According to PET-OMat-S (machine-learned potential), TaNbS₂ (P3̄1m) has a transverse elastic wave velocity in the polycrystal of 3.379 km/s and a Debye temperature Θ_D from the average sound velocity of 448.5 K.
At the SevenNet-0 (machine-learned potential) level, FeCo₂Pt₆Ni₃ (C2/m) shows a K_0 of 223 GPa.
According to r²SCAN, YZrSnC (P6̄m2) (constrained to the ScZrSnC lattice) has a resistivity ρ at 300 K of 19 μΩ·cm.
At the r²SCAN level, hexagonal PdTe (uniaxial strain ε = -1.2% along [11̄00]) shows a lattice constant c of 5.750 angstrom, a volumetric mass density of 8.955 g/cm^3, a mean nearest-neighbor separation of 2.790 angstrom, a shortest Pd–neighbor distance in the first coordination shell of 2.790 angstrom, a longest center-to-vertex distance in the Pd coordination polyhedron of 2.875 angstrom and a mean transverse strain ε_trans of 0.512 %. As measured, unstrained PdTe (NiAs type, P63/mmc) has a = 4.135, c = 5.674 Å. As measured, unstrained PdTe (kotulskite, nickeline type, P63/mmc) has a density of 9.18 g/cm³.
According to vdW-DF3-opt2, Hg₂Zn₄S₃Se₃ (P3m1) has an electron band mass of 0.05 m0.
According to HISS, w-BN (+2.25% shear, axes [11̄00] and [112̄0]) has a theoretical smallest valence-to-conduction band gap at the same k-point of 10.83 eV, a strain energy per atom of 4.091 meV atom⁻¹ and a tangential stress of 10.10 GPa. Measurements on BN (hexagonal layered, P63/mmc) find a smallest direct gap of 6.36 eV (film, 300 K, photocurrent excitation spectroscopy).
At the HSE level, InAl₄P₃As₂ (I4̄m2) (remark: without LO-TO splitting) shows a maximum zone-center phonon frequency (no LO-TO splitting) of 455 cm^-1.
At the r²SCAN level, SnSi₃O₈ (Pmmm) shows a transverse elastic wave velocity in the polycrystal of 5.715 km/s and a Debye temperature Θ_D from the average sound velocity of 910.9 K.
At the HSE level, Rb₂RuClBr₅ (I4mm) (constrained to the Cs₂RuClBr₅ lattice) shows a total magnetic moment per atom of 0.2 μ_B/atom.
At the GGA-PBEsol level, Sr5Ga (P4/mmm) (on the lattice of Ca5Ga) shows a (ρλ)_c of 93.15 10⁻¹⁶ Ω m².
At the LDA level, Ge₂NiF₆ (P3̄) shows a total magnetic moment per atom of 0.2 μ_B/atom.
According to PET-OMat-S (machine-learned potential), Ag₂InAlSeS₃ (P1) (remark: without LO-TO splitting) has a maximum zone-center phonon frequency (no LO-TO splitting) of 404 cm^-1.
According to MACE-MPA-0 (machine-learned potential), TaVCrRu (P4mm) has a G_H of 106.9 GPa, a Young's modulus E in the Hill approximation of 281.1 GPa, a C11 of 440.9 GPa, a C12 of 155.4 GPa, a C13 of 163.9 GPa and a C33 of 420.1 GPa.
At the GGA-PBEsol level, zircon ScVO₄ shows an atomic volume of 12 Å3/atom. Measurements on ScVO4 (I41/amd) find a volume of 11.79 Å³/atom (296 K, diffraction).
At the GGA-PBEsol level, TiNbGeC (P6̄m2) shows a resistivity ρ at 300 K of 28 μΩ·cm.
According to GGA-PBEsol, Hf2RhAu3 (P4mm) has a C33 of 322.7 GPa, a C44 of 74.39 GPa and a ν_H of 0.402.
According to GGA-PBEsol, BeO₂ (Pa3̄) (biaxially strained by +1% in the (001) plane) has an atomic volume of 7 Å3/atom.
At the GGA-PBEsol level, YSn2N3 (I4/mmm) shows a formation energy from the elements of -0.3 eV/atom.
According to BEEF-vdW, CdHgZn2Se3Te (P1) has an atomic volume of 29 Å3/atom.
According to GGA-PBEsol, TlCdRhCl6 (P312) has a K_0 of 22 GPa.
According to PBEsol+D3, zinc-blende SrO (F4̄3m) has an atomic volume of 21 Å3/atom. When SrO (Fm-3m) is measured, the volume is 17.19 Å³/atom (298 K, diffraction).
According to HSE03, RhCo₄ (I4/m) has an average DOS within approximately ±0.4 eV of the Fermi level of 0.509 states/eV per atom, a DOS spin polarization near E_F of -50.46 % and a highest spin moment of any atom of 2.089 μB.
At the r2SCAN+D3(BJ) level, AgCOBr (Pmn2₁) shows a theoretical bandgap of 2.9 eV.
At the HSE level, BaMnFeP₂ (I4̄m2) (remark: doubtful: the cells may be in different spin or electronic states, so their differences needn't come from the stated change) shows an average DOS within approximately ±0.4 eV of the Fermi level of 0.290 states/eV per atom and a frequency of the highest optical mode at Γ in the computed cell of 299.5 cm^-1.